According to DFT (LDA), Be2CuScTe4 (I-42m) (constrained to the Be2CuGaTe4 lattice) has a calculated smallest direct gap of 1.189 eV. According to DFT-PBEsol, BeSeTeZn (R3m) has a directional harmonic mean hole mass ⟨1/m_h*⟩⁻¹ of 0.271 m_0. At the DFT-r2SCAN level, Se4SiZr (I4_1/a) shows a volume per atom of 22 Å^3/atom. According to MACE-MPA-0 (machine-learned potential), Mn4PdPt (Amm2) has a volume per atom of 14 Å^3/atom. According to r2SCAN+rVV10, LiNi2 (Imma) has a volume per atom of 11 Å^3/atom. According to HSE06+D3(BJ), C4H4TlI3N2 (P-1) (uniaxial [010] strain of -0.75%) has a calculated smallest direct gap of 2.940 eV. At the DFT (LDA) level, BrH3Pb2 (P-3m1) shows a volume per atom of 16 Å^3/atom. According to r2SCAN+D3(BJ), bismuth trifluoride (BiF3) (Cmcm) has a volume per atom of 13 Å^3/atom. In the lab, BiF3 (Fm-3m) shows a volume of 12.09 Å³/atom (295 K, diffraction). At the DFT-r2SCAN level, Au3CsRb2Sb2 (R-3m) shows a directional harmonic mean hole mass ⟨1/m_h*⟩⁻¹ of 0.469 m_0 and a median photon energy hν for optical transitions of 3.273 eV. According to DFT-HSE06, SrPbGe2O6 (Fm-3m) (+0.75% uniaxial strain along [111]) has a calculated smallest direct gap of 1.817 eV, a ΔE vs. the undeformed cell of 0.629 meV/atom and a σ (uniaxial, tension positive) of 2.752 GPa. According to DFT-r2SCAN, ruthenium(IV) oxide (RuO2) (C2/m) (biaxially strained by +0.5% in the (001) plane) has a density of states within about 0.2 eV of the Fermi energy of 0.509 states/eV per atom, a ΔE vs. the undeformed cell of 0.366 meV/atom and an avg. in-plane stress (+ = tension) of 1.196 GPa. According to DFT-r2SCAN, CoFeTaTi (F-43m) has a magnetization M of 0.5 μ_B/atom. According to DFT (LDA), MgCdS2 (P-4m2) has a volume per atom of 23 Å^3/atom. According to HSE12s, MgSc2Ir (P4/mmm) (+1% biaxial strain in the (110) plane, other dimensions held) has a calculated bandgap of 0.0 eV. According to DFT-PBEsol, Co7Fe (Imm2) has a density of 9.284 g/cm³, an avg. NN distance r_NN of 2.438 Å, a lattice constant a of 2.462 Å, a unit-cell edge length b of 16.01 Å, a unit-cell edge length c of 4.250 Å and a Fe-site bond length averaged over the 12 nearest neighbours of 2.466 Å. At the DFT-r2SCAN level, AlFe2GaRh2Ti2 (P-4m2) (applied [100]–[001] shear of +4.5%) shows a ΔE vs. the undeformed cell of 10.88 meV/atom and a shear stress τ of 5.920 GPa. According to DFT-r2SCAN, CaAgTeI (R-3m) has a conduction-band effective mass of 0.30 m_0. At the PBEsol+DMFT level, GeMn2V (P4/mmm) shows a largest persistent d-electron local moment in the paramagnet of 0.545 μB, a largest instantaneous d-electron local moment of 1.968 μB and a quasiparticle mass renormalization of 1.681. At the DFT-r2SCAN level, CIn2Ta2 (R-3m) shows a density of 11.49 g/cm³, an avg. NN distance r_NN of 2.442 Å, a lattice constant a of 3.174 Å, a unit-cell edge length c of 29.98 Å and a Ta-site bond length averaged over the 3 nearest neighbours of 2.190 Å. According to DFT-r2SCAN, Cu2GaFeO4 (P-6m2) has a volume per atom of 11 Å^3/atom. According to DFT (LDA), MgHg2Zn2Se5 (C2221) (remark: doubtful: the gap is so narrow that the bands may be crossed or inverted) has a calculated bandgap of 0.1 eV. According to DFT-HSE06, Al2NiRu4W (R-3m) has a calculated bandgap of 0.0 eV. According to r2SCAN+rVV10, F2Li2SSr2Te (P4mm) (remark: doubtful: two programs disagree under rev-vdW-DF2) has a unit-cell edge length c of 9.137 Å. At the MACE-MPA-0+D3(BJ) (machine-learned potential) level, Al8P7As (Fmm2) shows a bulk elastic modulus of 102 GPa. At the r2SCAN+D3(BJ) level, C10H8 (P21/c) (remark: doubtful: two programs disagree under rVV10) shows a unit-cell edge length c of 7.978 Å. In experiments on it, c = 8.08 Å (5 K, diffraction, on the paper's own axes). According to DFT-r2SCAN, Ag3Al3Cu (R3m) has a density of states within about 0.2 eV of the Fermi energy of 0.290 states/eV per atom. According to HSE06+D3(BJ), Hf2S4Te2Zr (P3m1) has a density of states within about 0.2 eV of the Fermi energy of 0.124 states/eV per atom. At the optPBE-vdW level, CrRbSe2 (R-3m) (magnetic configuration: parallel) shows a volume per atom of 25 Å^3/atom. According to DFT-HSE06, Co4InNi5 (P4/mmm) (remark: doubtful: the cell isn't fully relaxed) has a magnetization M of 1.2 μ_B/atom. At the DFT-r2SCAN level, reidite (zirconium silicate) (pressure: 12 GPa) shows a median photon energy hν for optical transitions of 10.36 eV. According to SevenNet-0 (machine-learned potential), CdGe2O4Zn (Cmmm) has a volume per atom of 13 Å^3/atom. According to GAM, AlCl6Pd (P-1) (constrained to the PdGaCl6 lattice) (remark: doubtful: the average over energy may be far from the value at the Fermi level itself, and can even change the other way) has a density of states within about 0.2 eV of the Fermi energy of 0.655 states/eV per atom.